Simulation summary

HfMn4Pt15 [P4/mmm] | r2SCAN meta-GGA | E_form -0.64 eV atom⁻¹
Co1 Na4 O6 Te1 [P2/c] | r²SCAN+U | E_form -1.71 eV atom⁻¹
Hf1 Mn1 O6 Sr2 [C2/m] | r²SCAN+U | E_form -3.15 eV atom⁻¹
Cs2Mo7O22 [C2/c] | r2SCAN meta-GGA | E_form -2.14 eV atom⁻¹
Br4 Cs2 V1 [I4/mmm] | r²SCAN+U+rVV10 | E_form -1.71 eV atom⁻¹
Bi1 Eu1 Fr1 [P4/nmm] | r²SCAN+rVV10 | E_form -0.83 eV atom⁻¹
F6 Li1 Rb1 Ru1 [P312] | r2SCAN meta-GGA | E_form -2.56 eV atom⁻¹
Si1 Y1 Zn1 [I4_1md] | r2SCAN meta-GGA | E_form -0.71 eV atom⁻¹
Cl1 Te1 Y1 [Pmmn] | r²SCAN+rVV10 | E_form -2.09 eV atom⁻¹
La1 Zn2 [Imma] | r2SCAN meta-GGA | E_form -0.40 eV atom⁻¹ [experiment: formation enthalpy = -101.1 kJ/mol (powder, 298 K, solution calorimetry in liquid tin)]
Ca1 Te4 Y2 [Imma] | r²SCAN+rVV10 | E_form -1.74 eV atom⁻¹
Bi2 S6 Tl3 Y1 [C2/m] | r²SCAN+rVV10 | E_form -0.91 eV atom⁻¹
Al1 In1 Zr6 [Pm-3] | r2SCAN meta-GGA | E_form -0.27 eV atom⁻¹
K3Ce2YS6 [C2/m] | r²SCAN+rVV10 | E_form -2.16 eV atom⁻¹
Ba1 In2 Mg9 [I4_1/amd] | r2SCAN meta-GGA | E_form -0.16 eV atom⁻¹
F7 Na1 Sc2 [Cmmm] | r2SCAN meta-GGA | E_form -3.98 eV atom⁻¹